{"formula": "α-cristobalite silicon dioxide", "sg": "P41212", "case": "-1% strain applied along the [110] axis", "xc": "non-SCC DFTB (tight binding)", "mean atomic volume [Å3/atom]": 13.4, "measured": "unstrained SiO2 (P41212): volume 14.11 Å³/atom (10 K, diffraction)"}
{"formula": "orthorhombic WAg", "sg": "Cmmm", "case": "at 7.5 GPa", "xc": "EAM (force field)", "mean atomic volume [Å3/atom]": 16.4}
{"formula": "orthorhombic Sn4GeSi3", "sg": "Pmm2", "xc": "r²SCAN", "mean atomic volume [Å3/atom]": 27.5}
{"formula": "wurtzite-derived zinc silicon nitride", "case": "-1% strain applied along the [001] axis", "xc": "PBE+D3", "mean atomic volume [Å3/atom]": 10.4}
{"formula": "orthorhombic InAl2Sb3", "sg": "Imm2", "xc": "r²SCAN", "mean atomic volume [Å3/atom]": 31.2}
{"formula": "wurtzite GaN", "sg": "P63mc", "xc": "GGA-PBEsol", "mean atomic volume [Å3/atom]": 11.3, "measured": "volume 11.52 Å³/atom (diffraction)"}
{"formula": "MgTa11Si8", "sg": "P4/m", "xc": "GGA-PBE", "mean atomic volume [Å3/atom]": 15.9}
{"formula": "cubic nickel disilicide", "sg": "Fm-3m", "case": "+1.2% strain applied along the [001] axis", "xc": "GGA-PBE", "mean atomic volume [Å3/atom]": 13.5, "measured": "unstrained NiSi2 (Fm-3m): volume 13.17 Å³/atom (diffraction)"}
{"formula": "cubic titanium monosilicide", "sg": "Fm-3m", "xc": "GGA-PBEsol", "mean atomic volume [Å3/atom]": 16.0}
{"formula": "trigonal Mn2Ni2Ta2O9", "sg": "P-3c1", "xc": "PBE+U", "mean atomic volume [Å3/atom]": 11.4}
{"formula": "trigonal W2SSeTe2", "sg": "P3m1", "case": "ε_biax = +1.5% in the (0001) plane", "xc": "LDA", "mean atomic volume [Å3/atom]": 21.5}
{"formula": "hexagonal molybdenum diphosphide", "sg": "P63/mmc", "xc": "r²SCAN", "mean atomic volume [Å3/atom]": 15.1}